Simulation summary

NbIr4Al in F-43m
functional: DFT (PBEsol)
remark: without LO-TO splitting
maximum zone-center phonon frequency (no LO-TO splitting): 297 cm^-1

SrMg6Al2 in P4/mmm
functional: PET-OMAD-S (machine-learned potential)
G$_H$: 18.46 GPa
Hill-averaged Young's modulus: 47.44 GPa
C$_{11}$: 54.02 GPa
C$_{12}$: 22.81 GPa
C$_{13}$: 32.70 GPa
C$_{33}$: 46.31 GPa

Ga$_2$Pu in P6/mmm, No. 191, (11$\bar{2}$0) plane strained biaxially by +1.5%
functional: WC
total magnetic moment per atom: 1.87 μB per atom

HfFeSi in P4/nmm
functional: HISS
incompressibility: 159 GPa

NiCoYAs$_2$ in P4/nmm, No. 129
functional: r2SCAN meta-GGA
cell volume per atom: 15.6 Å^3/atom

AgFeS2 in I-4
functional: HSE06 hybrid DFT
cell volume per atom: 21.4 Å^3/atom
observed: AgFeS2 (I-42d): volume = 20.04 Å³/atom (diffraction)

B2SbAs in Cm, +2% uniaxial strain along [100]
functional: HSE06 hybrid DFT
a-axis lattice constant: 13.41 Å
b: 3.516 Å
lattice parameter c: 8.415 Å
density: 5.705 g/cm^3
avg. NN distance r$_{NN}$: 2.125 Å
shortest As–neighbor distance in the first coordination shell: 2.035 Å

Mg$_4$Na$_2$KCsAs$_4$ in I4mm, No. 107
functional: r2SCAN meta-GGA
conduction-band effective mass: 0.17 mₑ

C$_6$H$_{12}$ in P2$_1$/c, No. 14, at p = 1 GPa
functional: HSE06+D3
cell volume per atom: 7.0 Å^3/atom
observed: C6H12 (P21/c) at ambient pressure: volume = 8.02 Å³/atom (110 K, diffraction)

SnPbTe$_2$ in P4/mmm, No. 123, (001) plane strained biaxially by -0.75%
functional: N12-SX
computed bandgap: 0.34 eV

tetradymite-type Bi$_2$Te$_2$Se, -0.75% [1$\bar{1}$00] uniaxial strain
functional: r2SCAN+D3(BJ)
cell volume per atom: 32.9 Å^3/atom

AlB4Sb3As2 in R3m
functional: DFT (PBEsol)
D(E) averaged from about 0.2 eV below to about 0.2 eV above E$_F$: 0.300 states/eV per atom

ZrMgN$_2$ in I4$_1$/amd, No. 141
functional: WC
conduction-band effective mass: 0.25 mₑ

GaCu$_2$Ti in Fm$\bar{3}$m, No. 225
functional: AM05+SOC
D(E) averaged from about 0.2 eV below to about 0.2 eV above E$_F$: 0.415 states/eV per atom

Ni$_3$Cu$_3$V$_2$ in Pmmm, No. 47
functional: PET-OMat-S (machine-learned potential)
remark: without LO-TO splitting
maximum zone-center phonon frequency (no LO-TO splitting): 260 cm^-1

InGa2 in I4/mmm, +1% biaxial strain in the (001) plane
functional: DFT (PBEsol)
computed bandgap: 0.00 eV

Bi$_8$Te$_3$ in R$\bar{3}$m, No. 166, (0001) plane strained biaxially by -0.5%
functional: MACE-MPA-0 (machine-learned potential)
cell volume per atom: 36.6 Å^3/atom

Cr$_2$SrKRbO$_8$ in R3m, No. 160, (0001) plane strained biaxially by +3%
functional: HLE16
computed E$_g$^dir: 2.926 eV

K4Au4SnSi in C2
functional: HSE06 hybrid DFT
remark: doubtful: it includes the strain energy of another functional's geometry
formation enthalpy: -0.22 eV per atom

MoBi$_2$O$_6$ in Aea2, No. 41
functional: r2SCAN meta-GGA
direction-averaged hole mass m$_h$ (harmonic mean): 2.592 mₑ

Ti$_2$Cl$_3$Br$_3$ in Amm2, No. 38, (010) plane strained biaxially by +1.5%
functional: r2SCAN+D3(BJ)
a-axis lattice constant: 5.898 Å
b: 11.00 Å
lattice parameter c: 6.534 Å
density: 3.460 g/cm^3
avg. NN distance r$_{NN}$: 2.462 Å
shortest Br–neighbor distance in the first coordination shell: 2.516 Å

Lu$_2$Pb$_2$O$_5$ in P4/mmm, No. 123, constrained to the Ba$_2$Lu$_2$O$_5$ lattice
functional: mBJ
conduction-band effective mass: 0.37 mₑ

SnGe2Br6 in C2/m
functional: mTASK
remark: doubtful
direction-averaged hole mass m$_h$ (harmonic mean): 1.507 mₑ

Au6InSn in Cmmm
functional: r2SCAN meta-GGA
cell volume per atom: 19.2 Å^3/atom